Task: estimate the PET-OMat-S (machine-learned potential) result for CdErCsSe3 (space group Cmcm, #63).
Answer: K0 22 GPa

Q: What does r²SCAN+D3(BJ) give for strontium superoxide (space group P2/m, #10)?
A: The calculated band-gap energy is 0.00 eV.

Q: What does LAK give for Al3Cu2Ni (space group P4/mmm, #123)?
A: The calculated band-gap energy is 0.00 eV.

Q: What does r²SCAN+rVV10 give for zirconium monotelluride (space group P-6m2, #187) (+3% uniaxial strain along [1-100]) (remark: doubtful: the average over energy may be far from the value at the Fermi level itself, and can even change the other way)?
A: The DOS near EF (about ±0.2 eV) is 0.143 states/eV per atom.

Q: What does PBEsol+DMFT give for Cr4Cu2CN (space group Pmm2)?
A: The largest persistent d-electron local moment in the paramagnet is 0.856 μ_B, the maximum instantaneous local moment of a d shell is 2.251 μ_B and the m*/m_band is 1.594.

Q: What does DFT-r2SCAN give for CaLa2CoBi (space group Imma) (-0.5% biaxial strain in the (001) plane)?
A: The unit-cell parameter a is 7.492 Å, the unit-cell parameter b is 10.20 Å, the cell parameter along the c axis is 7.636 Å, the mass density is 6.665 g/cm^3, the avg. NN distance rNN is 2.820 Å and the minimum distance from Bi to its nearest neighbors is 3.696 Å.

Q: What does DFT-r2SCAN give for C10H6S2 (space group P-1, #2) (at 1.5 GPa)?
A: The average electron effective mass is 1.36 mₑ.

Task: estimate the PET-OMat-S (machine-learned potential) result for Ta5Ni (space group Cmmm).
Answer: K0 194 GPa

Task: estimate the PET-OMat-S (machine-learned potential) result for In2Al2As3Sb (space group R3m).
Answer: C44 24.85 GPa, ν (Hill average) 0.277, empirically estimated Vickers hardness 3.984 GPa, longitudinal wave velocity of the polycrystalline aggregate 4.282 km s⁻¹, polycrystalline transverse sound velocity 2.376 km s⁻¹ and Debye temperature (elastic) 259.5 K

Q: What does DFT-PBEsol give for GaAlHg2Ti2Hf2 (space group Pmm2, #25)?
A: The atomic volume is 17.8 Å³/atom.

Task: estimate the BEEF-vdW result for TiNb3Co7Pt (space group R3m) (remark: doubtful: it includes the strain energy of another functional's geometry).
Answer: formation energy from the elements -0.16 eV/atom

Q: What does DFT-r2SCAN give for InHf2P (space group P63/mmc, #194) (+0.75% biaxial strain in the (0001) plane)?
A: The calculated band-gap energy is 0.00 eV.

Task: estimate the PET-OMAD-S (machine-learned potential) result for caesium bismuth telluride (space group C2/m, #12) (+2% biaxial strain in the (100) plane).
Answer: atomic volume 37.2 Å³/atom
When unstrained CsBi4Te6 (C2/m) is measured, the volume is 36.49 Å³/atom (293 K, diffraction).

Q: What does DFT (LDA) give for Ni3Pt4CoSi4 (space group Pm, #6) (+3% biaxial strain in the (001) plane)?
A: The DOS near EF (about ±0.4 eV) is 0.364 states/eV per atom.

Q: What does PET-OMat-S (machine-learned potential) give for InAl2GaP3Sb (space group Imm2)?
A: The formation energy from the elements is -0.31 eV/atom.

Q: What does DFT-r2SCAN give for Ni2CuAl (space group P4/mmm)?
A: The DOS near EF (about ±0.2 eV) is 0.247 states/eV per atom, the average Fermi velocity is 4.883 10⁵ m/s, the arithmetic mean of the Voigt and Reuss shear moduli is 90.43 GPa, the VRH-averaged elastic modulus E is 233.6 GPa, the C11 is 278.3 GPa and the C12 is 116.2 GPa.